First-principles data

We ran B3LYP on ordered W0.5Mo0.5O3 (P21/m) and found that its computed Eg^dir is 1.625 eV.
We ran DFT (PBEsol) on NaPtInPb (F-43m) and found that its near-Fermi-level density of states (DOS, window half-width ≈ 0.2 eV) is 0.343 states/eV per atom and its Fermi velocity averaged over the Fermi surface is 8.667 10⁵ m/s.
When LaScMn2O6 (P-3m1) is calculated with MACE-MPA-0 (machine-learned potential), the lowest zone-center optical phonon frequency (negative if imaginary) is 21.37 cm^-1.
When AuVTe2 (P-3m1) is calculated with DFT (PBE) (remark: not the ground state), the heat of formation is -0.10 eV atom⁻¹.
When Cu2IrAg (C2/m) is calculated with PW91, the near-Fermi-level density of states (DOS, window half-width ≈ 0.2 eV) is 0.695 states/eV per atom and the Fermi velocity averaged over the Fermi surface is 3.806 10⁵ m/s.
We ran DFT-LDA on HfPtSi (F-43m) and found that its lowest zone-center optical phonon frequency (negative if imaginary) is 189.3 cm^-1.
When Ga2AlP3 (Cm) is calculated with DFT (PBE), the mean atomic volume is 20.9 Å^3/atom.
When ordered LaAl1.5In0.5 (Pmm2) (biaxial ε∥ = -1%, (001) plane) is calculated with DFT (PBEsol), the mean atomic volume is 24.0 Å^3/atom.
We ran revTPSS on Mo2NbN3 (P-6) (+0.75% strain applied along the [0001] axis) and found that its near-Fermi-level density of states (DOS, window half-width ≈ 0.2 eV) is 0.799 states/eV per atom.
We ran GFN1-xTB (tight binding) on WMo3S3Se5 (P3m1) (-3% biaxial strain in the (0001) plane) (remark: doubtful: it relaxed to a cell whose proportions differ from the given one's by over 8%) and found that its computed band gap Eg is 1.03 eV.
We ran LAK on CaY2CrO6 (R-3) and found that its net spin moment is 0.20 μB/atom.
We ran MACE-MPA-0 (machine-learned potential) on ordered Ga0.5Al0.5Sb (P3m1) and found that its mean atomic volume is 29.8 Å^3/atom.
When LaCrSeO6 (P-31c) is calculated with r2SCAN meta-GGA, the computed k-mesh bandgap (can be wider than the actual bandgap, values under 0.1 eV given as 0) is 1.74 eV.
When SrCuSb (P63/mmc) (+3% biaxial strain in the (0001) plane) is calculated with DFT (PBEsol), the mean atomic volume is 26.0 Å^3/atom.
We ran DFT (PBE) on argutite (GeO2) and found that its crystal density is 5.938 g/cc, its mean nearest-neighbor separation is 1.901 angstrom, its unit cell dimension a is 4.486 angstrom, its lattice parameter c is 2.908 angstrom and its shortest interatomic distance involving Ge is 1.901 angstrom. In experiments on it, the density is 6.28 g/cm³ (rutile, 298 K) and a = 4.397, c = 2.862 Å (diffraction).
We ran DFT (PBE) on a two-dimensional structure of ordered Mo0.5W0.5S2 and found that its valence band maximum below the vacuum level is 5.85 eV.